Calculated properties

Q: What does DFT-PBEsol give for Na2CuAsSe4 (I-42m, tetragonal)?
A: The mean atomic volume is 26 Å³/atom.

Task: estimate the SCAN result for VSe (P6_3/mmc, hexagonal) (uniaxially strained by +2% along [0001], zero transverse strain) (remark: not the ground state).
Answer: magnetic moment per atom 1.5 Bohr magnetons per atom

Q: What does DFT-r2SCAN give for NaGaGeO4 (I-4, tetragonal) (remark: without LO-TO splitting)?
A: The highest phonon wavenumber at q = 0 (without LO–TO splitting) is 847 cm⁻¹.

Q: What does DFT-r2SCAN give for Al3NAs2 (I-4m2, tetragonal) (+1.5% (001) biaxial strain)?
A: The lattice strain Δd/d_0 of the (001) planes is -1.775 %.

Task: estimate the DFT-r2SCAN result for ZnInF6 (R-3, rhombohedral) (under +1.8% shear between [0001] and [1-100]).
Answer: lowest zone-center optical phonon frequency (negative if imaginary) 112.0 cm⁻¹

Task: estimate the DFT-HSE06 result for Al3PAs2 (Imm2, orthorhombic) (under 8 GPa).
Answer: theoretical smallest direct gap 2.133 eV

Q: What does DFT-HSE06 give for Cs2KRbPt2C4 (Cm) (-3% biaxial strain in the (010) plane, other dimensions held)?
A: The mean nearest-neighbour distance is 2.143 angstrom, the shortest center-to-vertex distance in the Rb coordination polyhedron is 3.254 angstrom and the maximum distance from Rb to its first-shell neighbors is 3.857 angstrom.

Task: estimate the DFT-PBEsol result for Nb4CN3 (Cmm2, orthorhombic).
Answer: lowest zone-center optical phonon frequency (negative if imaginary) 211.0 cm⁻¹, λ 0.223 and mean free path of electrons at room temperature 9.098 nm

Task: estimate the DFT-PBEsol result for NbWB2 (Pmc21).
Answer: electronic DOS in a window of about ±0.2 eV centered on the Fermi energy 0.374 states/eV per atom, G_VRH 196.7 GPa, Hill-averaged Young's modulus 489.1 GPa, Poisson's ratio (Hill) 0.243, polycrystalline longitudinal sound velocity 7.079 km/s and polycrystalline transverse sound velocity 4.123 km/s

Q: What does RPA@r2SCAN give for TiGeSi2O8 (Immm, orthorhombic)?
A: The ΔH_f is -2.7 eV atom⁻¹.

Q: What does DFT-PBEsol give for Cd2Zn3S2Se3 (Imm2, orthorhombic) (uniaxially strained by -2.25% along [010], zero transverse strain) (remark: doubtful)?
A: The average ε_∞ is 7.135 and the directionally averaged long-wavelength refractive index is 2.671.

Q: What does PET-OMAD-S (machine-learned potential) give for zinc-blende GaBi?
A: The G_VRH is 15.28 GPa, the Hill-averaged Young's modulus is 40.56 GPa, the elastic constant C11 is 50.92 GPa, the elastic constant C12 is 33.29 GPa, the elastic constant C44 is 22.08 GPa and the highest Γ-point phonon frequency of the simulation cell is 174.2 cm⁻¹.

Q: What does DFT-HSE06 give for CaRhNiSi2 (I-4m2, tetragonal)?
A: The ΔH_f is -0.8 eV atom⁻¹.

Task: estimate the DFT-r2SCAN result for ZrTaSi2 (P2_1/m, monoclinic).
Answer: intrinsic resistivity at 300 K 36 μΩ-cm

Task: estimate the DFT-PBEsol result for VCr3Se5S (P1, triclinic).
Answer: polycrystalline longitudinal sound velocity 4.586 km/s, polycrystalline transverse sound velocity 2.867 km/s and Debye characteristic temperature from elastic data 356.5 K

Task: estimate the DFT-PBEsol result for Sr4Zn (Pm-3m) (on the lattice of Sr4Ag).
Answer: lowest zone-center optical phonon frequency (negative if imaginary) 35.47 cm⁻¹, λ 0.600 and mean free path of electrons at room temperature 5.903 nm

Q: What does LC-ωPBE+SOC give for Ag2CaPbBr6 (R3, rhombohedral) (remark: doubtful: the step to a band edge, which was taken from another method's bands, may not hold here)?
A: The theoretical smallest direct gap is 8.077 eV.

Task: estimate the vdW-DF2 result for CsRb5C2O6F2 (Pm, monoclinic).
Answer: mean atomic volume 20 Å³/atom

Q: What does DFT-r2SCAN give for RuNi2Cu (P-6m2, hexagonal) (-0.75% strain applied along the [1-100] axis)?
A: The electronic DOS in a window of about ±0.2 eV centered on the Fermi energy is 1.003 states/eV per atom, the Fermi-surface average of v_F is 3.423 10⁵ m/s, the Drude ħω_p (rms average over x, y and z) is 6.154 eV, the direction-averaged resistivity scaling figure of merit (ρ_0λ) is 6.457 10⁻¹⁶ Ω m², the E_strain is 0.466 meV per atom and the uniaxial stress σ (positive in tension) is -1.834 GPa.

Task: estimate the vdW-DF2 result for MgLu2Zn (P4/mmm, tetragonal) (constrained to the MgLa2Zn lattice).
Answer: lowest zone-center optical phonon frequency (negative if imaginary) 47.62 cm⁻¹

Task: estimate the HSE12s+SOC result for Ta2Se3 (P2_1/m, monoclinic) (-2.4% (100) biaxial strain).
Answer: theoretical band-gap energy 0.0 eV

Q: What does r2SCAN-L give for Y2SiMoO8 (I-4, tetragonal)?
A: The theoretical band-gap energy is 2.3 eV.

Q: What does r2SCAN+D3(BJ) give for CuF3 (C2/m, monoclinic)?
A: The lowest zone-center optical phonon frequency (negative if imaginary) is 163.8 cm⁻¹.

Task: estimate the MACE-MPA-0 (machine-learned potential) result for IrSn2 (Fm-3m).
Answer: ΔH_f -0.3 eV atom⁻¹

Task: estimate the DFT-PBEsol result for MnPtCu2 (I4/mmm, tetragonal) (+4.5% strain applied along the [110] axis).
Answer: electronic DOS in a window of about ±0.2 eV centered on the Fermi energy 0.414 states/eV per atom, Fermi-surface average of v_F 5.810 10⁵ m/s, spin polarization P close to the Fermi level -16.48 %, maximum local spin moment 3.697 μB, E_strain 12.76 meV per atom and uniaxial stress σ (positive in tension) 6.552 GPa

Task: estimate the DFT-PBEsol result for Ti3Mn2Fe (P4/mmm, tetragonal).
Answer: lattice constant a 2.933 angstrom, c 8.811 angstrom, mass density 6.775 g/cm^3, mean nearest-neighbour distance 2.540 angstrom and mean Fe–neighbor distance (8 nearest neighbors) 2.539 angstrom

Q: What does PET-OMAD-S (machine-learned potential) give for Ca2Pt5AuAl4 (Cmmm, orthorhombic)?
A: The mean atomic volume is 18 Å³/atom.

Q: What does DFT-PBEsol give for NbGeP (P4/nmm, tetragonal)?
A: The electronic DOS in a window of about ±0.2 eV centered on the Fermi energy is 0.271 states/eV per atom, the G_VRH is 85.17 GPa, the Hill-averaged Young's modulus is 218.5 GPa, the elastic constant C11 is 299.0 GPa, the elastic constant C12 is 102.8 GPa and the elastic constant C13 is 81.45 GPa.

Task: estimate the mBEEF result for Sn4BN3 (Pm-3m).
Answer: electronic DOS in a window of about ±0.2 eV centered on the Fermi energy 0.192 states/eV per atom

Task: estimate the DFT-HSE06 result for SrZrO3 (Pnma) (+2% biaxial strain in the (001) plane, other dimensions held).
Answer: theoretical smallest direct gap 5.183 eV

Task: estimate the DFT-r2SCAN result for MoCo3 (Pmmn, orthorhombic) (remark: doubtful).
Answer: mean atomic volume 11 Å³/atom
As measured, MoCo3 (P63/mmc) has a volume of 11.69 Å³/atom (diffraction).

Task: estimate the GLLB-SC result for GaBP2 (P-4m2) (-1% uniaxial strain along [001]).
Answer: theoretical band-gap energy 0.9 eV